Compound & Symmetry & System & Functional & Remark & Result & experimental value \\
\hline
BiSbSe2Te & P2/m & nanosheet, 1L nanosheet & PBE+D3(BJ) & - & directionally averaged hole effective mass (harmonic mean) 0.453 m_e & - \\
ordered Hf0.6Zr0.4N & R-3m & neutral oxygen in an interstitial position, vs. pure elements, 40 atoms/cell & r2SCAN+rVV10 & doubtful: it includes the strain energy of another functional's geometry & formation enthalpy -0.80 eV & - \\
WMoSSe3 & P3m1 & niobium substituting for molybdenum, 1/4 substitution & PBE+D3(BJ) & - & unit-cell edge length a 3.273 Å; unit-cell parameter c 12.45 Å; mean dopant–neighbour distance over the 6 closest atoms 2.502 Å; per-atom volume change ΔV/V0 0.499 % & - \\
(010) CsGeBr2Cl surface & Cm & 4.0 Å slab & PBE+D3(BJ) & - & CBM depth below vacuum 2.64 eV & - \\
(11-20) AsP surface & R3m & 16.3 Å slab & MACE-MPA-0+D3(BJ) (machine-learned potential) & - & specific surface energy 0.77 J m⁻² & - \\
SnPbSi2O8 & Pm & - & PBE & - & directionally averaged hole effective mass (harmonic mean) 2.639 m_e & - \\
In & I4/mmm & (001) surface, 8.6 Å film & PBEsol & - & theoretical band gap 0.00 eV & bulk In (I4/mmm): band gap 0 eV (a metal, no gap) \\
pyrite-type iron ditelluride & Pa-3 & - & r²SCAN & doubtful: it includes the strain energy of another functional's geometry & ΔHf -0.04 eV per atom & FeTe2 (Pnnm): formation enthalpy -17.2 kcal/mol (298 K) \\